First-principles data

Within AM05, Re5Si (Cmmm) is found to have an electronic DOS in a window of about ±0.2 eV centered on the Fermi energy of 1.010 states/eV per atom.

Within HSE06, La2MnPt3As4 (P-4m2) (spin-unpolarized) is found to have a calculated energy band gap of 0.00 eV.

Within GGA-PBEsol, Ca3Sc3Ge2TaO14 (P321) (lattice parameters set to Ca3Sc3Si2TaO14 values) is found to have a m_e* of 0.57 m₀.

Within HISS, C8H7NS2 (P21) is found to have a calculated smallest direct gap of 2.857 eV.

Within SevenNet-0 (machine-learned potential), L12 Pt3Al (+1.6% isotropic strain within the (110) plane) is found to have an average volume per atom of 15.3 Å³ per atom.

potassium pentafluoromanganate(III) (P4/mmm) was studied in GGA-PBEsol (remark: not the ground state), where its magnetization M equals 0.50 μ_B/atom.

Within PET-OMAD-S (machine-learned potential), Y3ScO6 (R3) (+1.6% [0001] uniaxial strain, lateral dimensions fixed) is found to have an energy difference ΔE with respect to the unstrained lattice of 2.006 meV per atom and a σ_uniaxial (tensile > 0) of 3.045 GPa.

Within r2SCAN+rVV10, CH3BrClF (Pnma) is found to have a harmonic average of the effective mass of holes over crystal directions of 1.633 m₀.

Within MS-B86bl, Ba2IrO4 (I4/mmm) (+1% biaxial strain in the (001) plane) is found to have a calculated energy band gap of 0.00 eV. In the lab, Ba2IrO4 (I4/mmm) shows a band gap of 0.11 eV (film, 295 K, optical absorption edge).

Within GGA-PBEsol, LaFeSe3 (Pnma) is found to have a mass density of 6.714 g/cm³, a ⟨d_NN⟩ of 2.576 angstrom, a lattice parameter a of 7.277 angstrom, a b-axis lattice constant of 9.580 angstrom, a unit-cell edge length c of 6.126 angstrom and a mean distance between the selenium site and the 2 closest atoms of 2.484 angstrom.

Within rev-vdW-DF2, NaH2I (P21/m) is found to have a m_e* of 0.49 m₀.

WSi (P213) was studied in LDA, where its electronic DOS in a window of about ±0.2 eV centered on the Fermi energy equals 0.573 states/eV per atom.

SnSi5N8 (Pm) was studied in HSE06, where its average volume per atom equals 11.2 Å³ per atom.

CO2 (Pbcn) was studied in SevenNet-l3i5+D3(BJ) (machine-learned potential), where its average volume per atom equals 14.4 Å³ per atom. As measured, CO2 (Pa-3) has a volume of 14.82 Å³/atom (150 K, diffraction).

Fe3Pd (Immm) was studied in revTPSS, where its magnetization M equals 2.15 μ_B/atom.

Within r2SCAN+rVV10, Sb2AgTe4 (P3m1) is found to have a mass density of 6.480 g/cm³, a ⟨d_NN⟩ of 2.893 angstrom, a lattice parameter a of 4.063 angstrom, a unit-cell edge length c of 15.45 angstrom and a mean distance between the antimony site and the 6 closest atoms of 3.099 angstrom.

Within PBE0, C16H11N3 (P-1) (at a pressure of 2 GPa) is found to have a calculated smallest direct gap of 3.090 eV.

CaPdAs (P-6m2) was studied in GW (G₀W₀@PBEsol), where its calculated energy band gap equals 0.00 eV.

CuBS2 (I-42d) (+0.8% biaxial strain in the (100) plane) was studied in GGA-PBEsol, where its m_e* equals 0.44 m₀.

Within HSE06, BaSrZn6In (P-3m1) (P-3m1 ordered phase, 100% dissimilar pairs) is found to have an electronic DOS in a window of about ±0.4 eV centered on the Fermi energy of 0.407 states/eV per atom.

Within GGA-PBEsol, VZnGa2 (I-4m2) is found to have an average volume per atom of 14.1 Å³ per atom.

double perovskite Ba2MnMoO6 was studied in HSEsol, where its magnetization M equals 0.50 μ_B/atom.

C7H8N4Te (P21) (-1% isotropic strain within the (010) plane) was studied in MACE-MPA-0+D3(BJ) (machine-learned potential), where its average volume per atom equals 11.3 Å³ per atom.

Within HSE06, HfZrCu2Ga2 (P-6m2) (+1% uniaxial strain along [0001]) is found to have an average volume per atom of 16.6 Å³ per atom.

Within rSCAN, ScBN2 (C2/m) (remark: doubtful: the gap is so narrow that the bands may be crossed or inverted) is found to have a calculated smallest direct gap of 0.134 eV.

Within M05, C6H16I2N2Pd (C2/c) (at a pressure of 1 GPa) is found to have a calculated smallest direct gap of 3.499 eV.

Within r2SCAN+rVV10, MnAl12 (Im-3) is found to have an average volume per atom of 15.6 Å³ per atom.

Within GGA-PBEsol, AlCrRh4Ga2 (P4/mmm) (at a pressure of 6 GPa) is found to have a magnetization M of 0.00 μ_B/atom.

Mn3Sn2Se2 (R-3m) was studied in SCAN (remark: doubtful: it relaxed to a cell whose proportions differ from the given one's by over 8%), where its average volume per atom equals 20.2 Å³ per atom.

Within MACE-MPA-0 (machine-learned potential), Cd8SeTe7 (Pmm2) is found to have a B_0 of 34 GPa.

Within HISS, Au2WSe (R-3m) is found to have an average volume per atom of 19.8 Å³ per atom.

Within HSE06, FeAuBi4 (P2/m) (lattice parameters set to FeAuSb4 values) is found to have an electronic DOS in a window of about ±0.2 eV centered on the Fermi energy of 0.241 states/eV per atom.